{"compound": "Ba1 Cu2 O4", "space_group": "Pnma, orthorhombic", "method": "r2SCAN+rVV10", "density ρ [g/cc]": 5.08, "ΔE vs. competing phases [meV per atom]": 33, "cohesive energy E_c [eV atom⁻¹]": 4.57}
{"compound": "O10 Pt1 Ti4", "space_group": "P4_2/mnm, tetragonal", "method": "r2SCAN+U", "magnetic moment [μ_B/atom]": 0.00}
{"compound": "Sc6SeS5", "space_group": "C2/m", "method": "r2SCAN", "shear modulus [GPa]": 57, "modulus of elasticity in tension [GPa]": 143}
{"compound": "ZnIn2GeN4", "space_group": "P-4", "method": "r2SCAN", "compression modulus [GPa]": 159}
{"compound": "Ge51 Pb1", "space_group": "R3, rhombohedral", "system": "(01-12) face", "method": "r2SCAN", "specific surface energy [J/m²]": 1.09}
{"compound": "Ba4 Li1 Sb1 Te3", "space_group": "P3m1, trigonal", "method": "DD-RSH-CAM with spin-orbit coupling", "calculated band-gap energy [eV]": 1.71}
{"compound": "Ca3 Co2 O6", "space_group": "R-3c, rhombohedral", "method": "HSE06", "calculated lowest direct bandgap [eV]": 2.43, "experiment": "Ca3 Co2 O6 (R-3c): band gap = 1.35 eV (film, UV-visible absorption)"}
{"compound": "Li2 Mo3 S4", "space_group": "P1, triclinic", "system": "start: r²SCAN", "method": "GW (G0W0 from r2SCAN)", "calculated band-gap energy [eV]": 2.03}
{"compound": "N17 Nb5 O4 Ti14", "space_group": "P3m1, trigonal", "method": "r2SCAN", "density ρ [g/cc]": 5.88, "ΔE vs. competing phases [meV per atom]": 45, "cohesive energy E_c [eV atom⁻¹]": 6.72, "DOS at the Fermi level [per eV per atom]": 0.40}
{"compound": "Er1 S3 Tl1 Zn1", "space_group": "R-3m, rhombohedral", "method": "r2SCAN+rVV10", "compression modulus [GPa]": 61}
{"compound": "In3Al3SiS8", "space_group": "P222", "method": "r2SCAN+rVV10", "E_form [eV atom⁻¹]": -0.93}
{"compound": "Ca1 O4 Ta2", "space_group": "Pmm2, orthorhombic", "system": "(010) face", "method": "r2SCAN", "specific surface energy [J/m²]": 1.03}
{"compound": "Be4 Se5 Zn1", "space_group": "Cmc2_1, orthorhombic", "method": "r2SCAN+rVV10", "shear modulus [GPa]": 49, "modulus of elasticity in tension [GPa]": 122}
{"compound": "anti-Ruddlesden-Popper Ba4Sb2O", "space_group": "I4/mmm, tetragonal", "method": "r2SCAN", "atomic volume [Å3/atom]": 36.5, "experiment": "volume = 33.55 Å³/atom (diffraction)"}
{"compound": "Al2 Cr2 O12 W1", "space_group": "P-1, triclinic", "method": "r2SCAN", "compression modulus [GPa]": 32}
{"compound": "As2 Se3 Tb4", "space_group": "Cm, monoclinic", "method": "r2SCAN+rVV10", "remark": "4f levels left out", "calculated band-gap energy [eV]": 0.49}